First-principles data

DFT (r2SCAN) run on Hf3 Y1 (space group P63/mmc, #194) finished: Drude plasma energy ħΩ_p = 3.13 eV, square root of the mean-square Fermi velocity = 3.52 ×10⁵ m/s, bulk resistivity × electron mean free path = 19.8 ×10⁻¹⁶ Ω m², minimum plasma energy ħω_p = 2.24 eV, highest plasma frequency ωp in any direction = 3.49 eV, ρ × λ (best axis) = 16.4 ×10⁻¹⁶ Ω m²
DFT (r2SCAN) run on ZrNi3Ga2 (space group P63/mmc) finished: 450 nm reflectance = 47 %, 550 nm reflectance = 48 %, 633 nm reflectance = 51 %, 650 nm reflectance = 51 %
r2SCAN+rVV10 run on As1 Cd4 K1 P2 (space group R-3m, #166) finished: electric field gradient Vzz at K = -0.88 ×10²¹ V/m², K-site field-gradient asymmetry parameter = 0.00, K NQCC (absolute value) = 1.28 MHz, highest-frequency K NQR line = 0.638 MHz, electric field gradient Vzz at As = -3.77 ×10²¹ V/m², As-site field-gradient asymmetry parameter = 0.00
DFT (r2SCAN) run on Al1 Cu4 La1 Sc2 (space group R-3m, #166) finished: B0 = 71 GPa
r2SCAN+rVV10 run on Hf2 Mn1 Se6 Tl3 (space group C2/m, #12) finished: absolute local spin moment on Mn including SOC = 4.34 μB, total spin mag. moment incl. SO coupling = 4.87 μB per formula unit
DFT (r2SCAN) run on Co1 Ge1 Zr1 (space group P-62m, #189) finished: DOS at the Fermi level = 0.37 per eV per atom
r2SCAN+rVV10 run on Ac1 Li1 Pu1 Te3 (space group P21/m, #11) finished: average Bader volume of Li = 3.8 Å3, average Bader volume of Ac = 27.9 Å3, average Bader volume of Pu = 24.4 Å3, average Bader volume of Te = 46.8 Å3
DFT (r2SCAN) run on Nb2V3W (space group R-3m) finished: mean imaginary dielectric constant ε₂ due to interband transitions at wavelengths of 800 to 2500 nm = 44
r2SCAN+rVV10 run on SrPb3I2Br6 (space group C2/m) finished: calculated smallest same-k valence-to-conduction gap with SOC = 2.20 eV
DFT (r2SCAN) run on Ag1 In3 Mg2 (space group Pmm2, #25) finished: ε″ (interband, 0.5 eV) = 159, ε″ (interband, 0.75 eV) = 64, ε″ (interband, 1 eV) = 39, ε″ (interband, 1.25 eV) = 27, ε″ (interband, 1.5 eV) = 21, ε″ (interband, 2 eV) = 14
r2SCAN+U shifted to the HSE06 gap run on F3 O3 V2 (space group P1, #1) finished: static refractive index n(0) = 2.08, electronic dielectric constant = 4.33, index of refraction at 589 nm = 2.24, long-wavelength Δn = 0.422, Δn at 589 nm = 0.520, Abbe number (νd) = 6.0
DFT (r2SCAN) run on Ca2 O4 Ru1 (space group I4/mmm, #139) finished: m(Ru) = 1.08 μB [experiment: Ca2 O4 Ru1 (S-Pbca (insulating)): ordered moment = 1.3 μB (for Ru, neutron powder diffraction)]